{"formula": "ordered WS₁.₂₅Se₀.₇₅", "sg": "P3m1", "xc": "GFN1-xTB (tight binding)", "remark": "doubtful", "hole mass (harmonic mean over directions) [m_e]": 1.272}
{"formula": "SnTi₂CN₂", "sg": "P3m1", "xc": "r2SCAN", "calculated band gap [eV]": 0.0}
{"formula": "BaBrI", "sg": "F-43m", "case": "at 2 GPa", "xc": "MACE-MPA-0+D3(BJ) (machine-learned potential)", "remark": "without LO-TO splitting", "highest zone-center phonon frequency [cm-1]": 103}
{"formula": "ordered AlP₀.₅As₀.₅", "sg": "Ima2", "xc": "PET-MAD-S 1.6 (machine-learned potential)", "volume [Å³/atom]": 22}
{"formula": "ReMoO₅ (rhenium molybdenum oxide)", "sg": "Cc", "case": "under 2 GPa pressure", "xc": "PBE", "lattice constant a [Å]": 12.70, "lattice constant b [Å]": 4.825, "lattice constant c [Å]": 5.413, "density [g/cm³]": 7.401, "mean distance to the nearest neighbour [Å]": 1.883, "shortest distance from Re to its first shell of neighbours [Å]": 1.840}
{"formula": "TaZr2N3", "sg": "I4/mmm", "case": "+4.5% uniaxial strain along [100]", "xc": "PBEsol", "volume [Å³/atom]": 12}
{"formula": "intermetallic LaLi₂In", "sg": "Fm-3m", "case": "under 2 GPa pressure", "xc": "PBEsol", "lowest optical phonon at the zone centre (negative if imaginary) [cm⁻¹]": 102.1}
{"formula": "IrNiC (iridium nickel carbide)", "sg": "Fdd2", "xc": "PBE", "formation energy [eV/atom]": 0.4}
{"formula": "NaCo₄Sb₁₂ (sodium cobalt antimonide)", "sg": "Im-3", "xc": "PET-OMat-S (machine-learned potential)", "formation energy [eV/atom]": -0.2}
{"formula": "palladium monosilicide", "sg": "F-43m", "case": "under 12 GPa pressure", "xc": "PBEsol", "volume [Å³/atom]": 18, "experiment": "PdSi (Pnma) at ambient pressure: volume = 14.65 Å³/atom (diffraction)"}
{"formula": "B₂NP", "sg": "P3m1", "xc": "LDA", "elastic Debye temperature [K]": 1264}
{"formula": "intermetallic AlZn", "sg": "P-6m2", "xc": "PBEsol", "remark": "without LO-TO splitting", "highest zone-center phonon frequency [cm-1]": 243}
{"formula": "intermetallic MnPtNi₆", "sg": "P4/mmm", "case": "+1% [110] uniaxial strain", "xc": "PBEsol", "density of states within about 0.2 eV of the Fermi level [states/eV per atom]": 1.577, "spin polarisation near the Fermi level [%]": -32.20, "largest spin moment on one atom [μB]": 3.108, "energy relative to the unstrained cell [meV/atom]": 0.885, "uniaxial stress, positive in tension [GPa]": 2.555}
{"formula": "CrWN₂ (chromium tungsten nitride)", "sg": "Pmm2", "case": "+2% [010] uniaxial strain", "xc": "PBEsol", "volume [Å³/atom]": 9}
{"formula": "rock-salt KCl", "sg": "Fm-3m", "case": "-3.6% biaxial strain in the (001) plane", "xc": "PBE0@PBE", "calculated smallest direct gap [eV]": 7.291, "experiment": "unstrained KCl (NaCl type, Fm-3m): band gap = 8.5 eV"}
{"formula": "ZrMoN₂ (zirconium molybdenum nitride)", "sg": "P3m1", "xc": "PBE", "density of states within about 0.4 eV of the Fermi level [states/eV per atom]": 0.399}